Computed values

When a sheet of Pt2S3Se in C2/m (1 layer) is calculated with HSE06+D3, the calculated band gap is 2.36 eV.
When La3MoW2N6 in C2/m is calculated with DFT (PBEsol) (remark: doubtful: it relaxed to a cell whose proportions differ from the given one's by over 8%), the calculated band gap is 0.00 eV.
When a (001)-oriented surface of Nb6Mo5Ge in Immm (thickness t = 6.8 Å) is calculated with r2SCAN+SOC, the calculated band gap is 0.00 eV.
When HfPdSi in P21/m is calculated with hybrid DFT (HSE06), the calculated band gap is 0.00 eV.
When Sn2MnTe4 in C2/m is calculated with PBEsol+DMFT, the calculated band gap is 0.00 eV.
We ran DFT (r2SCAN) on a (110)-oriented surface of LiBa2RuO6 in Fm-3m (thickness t = 5.6 Å) and found that its calculated band gap is 0.18 eV.
When a (110) film of MnFeAl2 (thickness: approx. 8 Å) is calculated with hybrid DFT (HSE06), the calculated band gap is 0.00 eV.
We ran BEEF-vdW on a (100)-oriented surface of B2NP in P-4m2 (thickness t = 13.0 Å) and found that its calculated band gap is 0.36 eV.
When HfTiVSi2Ge in Pmmn is calculated with DFT (r2SCAN), the calculated band gap is 0.00 eV.
When a (11-20)-oriented surface of AgCu4Al3 in P3m1 (thickness t = 5.5 Å) is calculated with hybrid DFT (HSE06), the calculated band gap is 0.00 eV.
When SrPd2Sb in Pnma is calculated with hybrid DFT (HSE06), the calculated band gap is 0.00 eV.
When K5H3F2 in C2/m is calculated with DFT-LDA, the calculated band gap is 3.48 eV.
We ran r2SCAN+SOC on the (11-20) surface of TiIrGe in P-6m2 (8.5 Å film) and found that its calculated band gap is 0.00 eV. Experiment gives bulk TiIrGe (Pnma) a band gap of 0 eV (a metal, no gap).
When a (110)-oriented surface of HfAuIn in I4/mmm (thickness t = 9.5 Å) is calculated with hybrid DFT (HSE06), the calculated band gap is 0.00 eV.
We ran DFT (r2SCAN) on the (101) surface of Ta5Rh4Pt in P4/mmm (8.4 Å film) and found that its calculated band gap is 0.00 eV.
We ran DFT (r2SCAN) on the (110) surface of MgCdS2 in Pmc21 (14.1 Å film) and found that its calculated band gap is 2.71 eV.
When a (101)-oriented surface of Sr2Pd in I4/mcm (thickness t = 7.6 Å) is calculated with hybrid DFT (HSE06), the calculated band gap is 0.00 eV.
When a (101)-oriented surface of TiZn in P4/mmm (thickness t = 13.5 Å) is calculated with DFT (r2SCAN), the calculated band gap is 0.00 eV.
We ran HSE12s on a (100)-oriented surface of NbPt6Ni2 in C2/m (thickness t = 22.0 Å) and found that its calculated band gap is 0.00 eV.
We ran DFT (r2SCAN) on a (010)-oriented surface of In2ZrTe3 in C2/m (thickness t = 19.2 Å) and found that its calculated band gap is 0.00 eV.
We ran DSH on MgCd3Se4 in P-43m and found that its calculated band gap is 2.36 eV.
We ran DFT (PBEsol) on a (11-20)-oriented surface of Ti2CSb in R-3m (thickness t = 8.0 Å) and found that its calculated band gap is 0.00 eV.
When EuFe5 in P6/mmm is calculated with DFT (PBEsol), the calculated band gap is 0.00 eV.
We ran HSEsol on a (110) film of BaPdS2 (about 11 Å thick) and found that its calculated band gap is 1.49 eV.
When a (11-20)-oriented surface of NaLi4NBr2 in R-3m (thickness t = 3.8 Å) is calculated with hybrid DFT (HSE06), the calculated band gap is 2.06 eV.
We ran hybrid DFT (HSE06) on a (10-11)-oriented surface of Na2ThAs2 in P-3m1 (thickness t = 6.9 Å) and found that its calculated band gap is 0.78 eV.
When a (010)-oriented surface of Ba2ZnAl2 in Immm (thickness t = 10.3 Å) is calculated with DFT (PBEsol), the calculated band gap is 0.00 eV.
We ran hybrid DFT (HSE06) on a (111)-oriented surface of PdIn2 in Fm-3m (thickness t = 7.3 Å) and found that its calculated band gap is 0.00 eV.
When a (11-20)-oriented surface of Hf3C2 in R-3m (thickness t = 8.2 Å) is calculated with hybrid DFT (HSE06), the calculated band gap is 0.00 eV.
When a (010)-oriented surface of Fe4ZnGa in C2/m (thickness t = 6.0 Å) is calculated with optB88-vdW, the calculated band gap is 0.00 eV.
We ran HSEsol on the (110) surface of TiTa2NbC4 in P4mm (11.0 Å film) and found that its calculated band gap is 0.00 eV.
When Ti4Ge2AlPb in P2/m is calculated with DFT (PBEsol), the calculated band gap is 0.00 eV.